Simulation summary

RuCoSi<sub>2</sub> in P4/mmm; DFT (PBEsol); lattice constant a: 2.875 Å; lattice constant c: 5.525 Å; density: 7.860 g/cm³; mean distance to the nearest neighbour: 2.434 Å
tetragonal BaO<sub>2</sub> in I4/mmm; DFT (PBEsol); lowest optical phonon at the zone centre (negative if imaginary): 162.8 cm⁻¹
antifluorite Na<sub>2</sub>Se, -3% uniaxial deformation along [001]; DFT (PBEsol); energy relative to the unstrained cell: 2.998 meV/atom; uniaxial stress, positive in tension: -1.167 GPa
cubic BaF<sub>2</sub> in Fm-3m; DFT (PBEsol) (remark: without LO-TO splitting); highest zone-center phonon: 243 cm⁻¹; vs lab value: highest zone-centre phonon = 240.9 cm⁻¹ (fluorite, single crystal, 300 K, Raman spectroscopy)